First-principles data

Calculations on a two-dimensional (2D) nanosheet of Y₂Te₂Se (parallel-stacked bilayer, Te on top of Te) with revPBE+D3(BJ)-ATM yield a valence band maximum below the vacuum level of 5.57 eV. With DFT-PBE, we obtain for GaAlP2 (P-4m2) a reciprocal of the direction-averaged inverse hole effective mass of 0.278 m_0. With AM05, we obtain for orthorhombic Ga₄P₃As (No. 38) an electron effective mass of 0.10 m_0. In experiments on Fe3Pt (Pm-3m), the ordered moment is 2.7 μB (for Fe). With DFT-PBEsol, we obtain for L12-ordered Fe₃Pt an electronic density of states near the Fermi level (within about 0.4 eV) of 1.264 states/eV per atom, a spin polarisation near the Fermi level of -24.90 % and a max. atomic spin moment m_s of 2.553 μB. With revPBE+D3(BJ), we obtain for a two-dimensional (2D) nanosheet of BiSbS₃ (double layer, interlayer rotation 180°, S–S eclipsed across the interface) (remark: doubtful) a conduction band minimum below the vacuum level of 5.16 eV. With PW91, we obtain for tetragonal Cd₂TeSe (No. 123) (3:3 superlattice) a calculated energy gap of 0.00 eV. Calculations on hexagonal Al₂B₂N₂AsP (No. 187) (2:2 superlattice) with PET-OMat-S+D3(BJ) (machine-learned potential) yield a V/N of 14.3 Å3/atom. With DFT-PBEsol, we obtain for CoNiCu2Al4 (P4/mmm) (1 + 1 superlattice) an electronic density of states near the Fermi level (within about 0.4 eV) of 0.318 states/eV per atom, a spin polarisation near the Fermi level of -2.44 % and a max. atomic spin moment m_s of 0.524 μB. With WC, we obtain for cubic perovskite MgRbF₃ (No. 221) (remark: doubtful) a reciprocal of the direction-averaged inverse hole effective mass of 2.607 m_0. With DFT-PBE, we obtain for rhombohedral In₂AlGaO₆ (No. 146) (2:2 superlattice) a V/N of 11.0 Å3/atom. Calculations on rhombohedral HfNbCN (No. 160) (4:4 superlattice) with DFT (LDA) yield an electronic density of states near the Fermi level (within about 0.4 eV) of 0.328 states/eV per atom. With MACE-MPA-0+D3(BJ) (machine-learned potential), we obtain for a two-dimensional (2D) nanosheet of Ga₂SeS an enthalpy of formation of -0.60 eV/atom.